Computed values

Calculations on FePb2TaO6 in Pmm2 with r2SCAN yield a density of states within about 0.2 eV of the Fermi energy of 0.085 states/eV per atom, a spin polarization near E<sub>F</sub> of -51.05 % and a largest local spin magnetic moment μ<sub>spin</sub> of 4.096 Bohr magnetons. As measured, FePb2TaO6 (alloy, R3m) has an ordered moment of 3.08 μB (for Fe, 10 K, neutron powder diffraction).
With PBE, we obtain for Hf<sub>3</sub>Zr<sub>2</sub>C<sub>4</sub>N in Cm (-3% equibiaxial strain in (100), other strain components zero) a density of states within about 0.2 eV of the Fermi energy of 0.155 states/eV per atom.
With LDA, we obtain for In<sub>2</sub>S<sub>2</sub>Se in P-3m1 a density of states within about 0.2 eV of the Fermi energy of 0.396 states/eV per atom.
With PBEsol, we obtain for AgCuCoSn in F-43m a density of states within about 0.2 eV of the Fermi energy of 0.695 states/eV per atom, an avg. Fermi velocity v<sub>F</sub> of 4.586 10⁵ m/s, a spin polarization near E<sub>F</sub> of -28.46 % and a largest local spin magnetic moment μ<sub>spin</sub> of 0.532 Bohr magnetons.
Calculations on rock-salt TiN in Fm-3m (-0.75% biaxial strain in the (001) plane) with AM05 yield a density of states within about 0.2 eV of the Fermi energy of 0.394 states/eV per atom, an avg. Fermi velocity v<sub>F</sub> of 7.461 10⁵ m/s, a total energy per atom referenced to zero strain of 2.155 meV atom⁻¹ and a direction-averaged in-plane stress σ<sub>ip</sub> (positive for tension) of -5.352 GPa.
With PBE, we obtain for a sheet of GeIn2Te4 (remark: doubtful) a density of states within about 0.2 eV of the Fermi energy of 0.195 states/eV per atom.
With LDA, we obtain for PdNi<sub>3</sub>SiGe<sub>3</sub> in Pm (uniaxial strain ε = +2.4% along [100]) a density of states within about 0.2 eV of the Fermi energy of 0.313 states/eV per atom and a σ (uniaxial, tension positive) of 3.451 GPa.
Calculations on In2NP in P-6m2 with LDA (remark: doubtful) yield a density of states within about 0.2 eV of the Fermi energy of 0.232 states/eV per atom.
With r2SCAN, we obtain for MnNbC<sub>2</sub> in Amm2 a density of states within about 0.2 eV of the Fermi energy of 0.577 states/eV per atom, an avg. Fermi velocity v<sub>F</sub> of 3.758 10⁵ m/s, a spin polarization near E<sub>F</sub> of -18.91 % and a largest local spin magnetic moment μ<sub>spin</sub> of 2.768 Bohr magnetons.
Calculations on Pt4AgCuIn2 in P4/mmm (-3% uniaxial strain along [110]) with LDA yield a density of states within about 0.2 eV of the Fermi energy of 0.246 states/eV per atom, a total energy per atom referenced to zero strain of 10.56 meV atom⁻¹ and a σ (uniaxial, tension positive) of -7.568 GPa.
Calculations on Pd<sub>6</sub>GeSi<sub>2</sub> in P-6 with PW91 yield a density of states within about 0.2 eV of the Fermi energy of 0.247 states/eV per atom.
Calculations on alpha-W with r2SCAN yield a density of states within about 0.2 eV of the Fermi energy of 0.392 states/eV per atom and an avg. Fermi velocity v<sub>F</sub> of 8.519 10⁵ m/s.
With LDA, we obtain for AlW<sub>2</sub>Mo<sub>3</sub> in Pm ((100) plane strained biaxially by +1%) a density of states within about 0.2 eV of the Fermi energy of 0.581 states/eV per atom.
Calculations on ZrTiSiGe in Pmm2 with PBEsol yield a density of states within about 0.2 eV of the Fermi energy of 0.523 states/eV per atom and an avg. Fermi velocity v<sub>F</sub> of 3.682 10⁵ m/s.
Calculations on PbMoCSn in Pmm2 with PBEsol yield a density of states within about 0.2 eV of the Fermi energy of 0.590 states/eV per atom and an avg. Fermi velocity v<sub>F</sub> of 3.810 10⁵ m/s.
Calculations on ordered Sn<sub>0.2</sub>Ge<sub>0.2</sub>Si<sub>0.6</sub> in R3m with PBEsol yield a density of states within about 0.2 eV of the Fermi energy of 0.076 states/eV per atom.
Calculations on Zr<sub>2</sub>FeB<sub>2</sub> in P4/mbm (+1.2% shear deformation between [001] and [100]) with PBE yield a density of states within about 0.2 eV of the Fermi energy of 0.363 states/eV per atom, a spin polarization near E<sub>F</sub> of 1.34 %, a largest local spin magnetic moment μ<sub>spin</sub> of 0.489 Bohr magnetons, a total energy per atom referenced to zero strain of 0.923 meV atom⁻¹ and a shear stress of 1.942 GPa.
With PBEsol, we obtain for SnCd2SeTe2 in P-3m1 (on the lattice of SnGe2SeTe2) a density of states within about 0.2 eV of the Fermi energy of 0.174 states/eV per atom.
Calculations on a sheet of NbS2 (-3% uniaxial strain in its plane, at right angles to a shortest lattice vector) with GFN1-xTB (tight binding) yield a density of states within about 0.2 eV of the Fermi energy of 1.428 states/eV per atom, a total energy per atom referenced to zero strain of 3.984 meV atom⁻¹ and a σ<sub>2D</sub> (uniaxial, tensile positive) of -1.492 N/m.
With WC, we obtain for HgCuO in Cmme a density of states within about 0.2 eV of the Fermi energy of 0.372 states/eV per atom.
With optB86b-vdW, we obtain for Nb<sub>2</sub>CSi in R-3m (at a pressure of 5 GPa) a density of states within about 0.2 eV of the Fermi energy of 0.671 states/eV per atom and an avg. Fermi velocity v<sub>F</sub> of 4.685 10⁵ m/s.
Calculations on MnP-type IrSi with PBE yield a density of states within about 0.2 eV of the Fermi energy of 0.371 states/eV per atom.
Calculations on ordered Ta<sub>0.4</sub>Nb<sub>0.6</sub>N in P-6m2 ((0001) plane strained biaxially by -1.5%) with PBE (remark: doubtful) yield a density of states within about 0.2 eV of the Fermi energy of 0.061 states/eV per atom.
With optB88-vdW, we obtain for WRu<sub>2</sub>Al in Fm-3m (constrained to the NbRu<sub>2</sub>Al lattice) a density of states within about 0.2 eV of the Fermi energy of 1.101 states/eV per atom and an avg. Fermi velocity v<sub>F</sub> of 2.309 10⁵ m/s.